Simulation summary

Task: estimate the r²SCAN result for BaZn5 (space group Cmcm, No. 63) (remark: without LO-TO splitting).
Answer: maximum zone-center phonon frequency (no LO-TO splitting) 237 1/cm

Task: estimate the r²SCAN result for P4ON6 (space group Pnnm, No. 58) (remark: without LO-TO splitting).
Answer: maximum zone-center phonon frequency (no LO-TO splitting) 1440 1/cm

Q: What does r²SCAN give for Ag2Zn2F7 (space group Fd-3m, No. 227) (remark: has imaginary modes; without LO-TO splitting)?
A: The maximum zone-center phonon frequency (no LO-TO splitting) is 486 1/cm.

Task: estimate the r²SCAN result for CaFeOS (space group P63mc, No. 186) (remark: without LO-TO splitting).
Answer: maximum zone-center phonon frequency (no LO-TO splitting) 669 1/cm

Task: estimate the r²SCAN result for DySCl (space group P21/c, No. 14) (remark: without LO-TO splitting).
Answer: maximum zone-center phonon frequency (no LO-TO splitting) 338 1/cm

Task: estimate the r²SCAN+U result for LaMnO3 (space group Pnma) (remark: has imaginary modes; without LO-TO splitting).
Answer: maximum zone-center phonon frequency (no LO-TO splitting) 556 1/cm
In the lab, it shows a highest zone-centre phonon of 612.3 cm⁻¹ (polycrystal, 295 K, polarized micro-Raman).

Task: estimate the r²SCAN result for Sr3Nb2O7 (space group I4/mmm, No. 139) (remark: has imaginary modes; without LO-TO splitting).
Answer: maximum zone-center phonon frequency (no LO-TO splitting) 621 1/cm

Q: What does r²SCAN give for K3AgF6 (space group P21/c, No. 14) (remark: has imaginary modes; without LO-TO splitting)?
A: The maximum zone-center phonon frequency (no LO-TO splitting) is 446 1/cm.

Task: estimate the r²SCAN+U result for Ag2FeAlO4 (space group P-3m1, No. 164) (remark: without LO-TO splitting).
Answer: maximum zone-center phonon frequency (no LO-TO splitting) 715 1/cm

Task: estimate the r²SCAN+U result for Mg2FeIrO6 (space group R3, No. 146) (remark: without LO-TO splitting).
Answer: maximum zone-center phonon frequency (no LO-TO splitting) 707 1/cm

Task: estimate the r²SCAN+rVV10 result for LaYSe3 (space group Pmmn, No. 59) (remark: has imaginary modes; without LO-TO splitting).
Answer: maximum zone-center phonon frequency (no LO-TO splitting) 208 1/cm

Task: estimate the r²SCAN+rVV10 result for ordered Hg0.8Cd0.2Te0.2Se0.8 (space group I-4m2, No. 119) (remark: without LO-TO splitting).
Answer: maximum zone-center phonon frequency (no LO-TO splitting) 180 1/cm

Task: estimate the r²SCAN result for SrAuSi3 (space group I4mm, No. 107) (remark: without LO-TO splitting).
Answer: maximum zone-center phonon frequency (no LO-TO splitting) 356 1/cm

Q: What does r²SCAN+rVV10 give for Cd(OH)Cl (space group P63mc) (remark: without LO-TO splitting)?
A: The maximum zone-center phonon frequency (no LO-TO splitting) is 3718 1/cm.

Q: What does r²SCAN+rVV10 give for MgZrSe3 (space group P21/m) (remark: without LO-TO splitting)?
A: The maximum zone-center phonon frequency (no LO-TO splitting) is 300 1/cm.

Q: What does r²SCAN give for silver metavanadate (space group R-3, No. 148) (remark: without LO-TO splitting)?
A: The maximum zone-center phonon frequency (no LO-TO splitting) is 798 1/cm.
In experiments on AgVO3 (C2/c), the highest zone-centre phonon is 930 cm⁻¹ (powder, ATR-FTIR).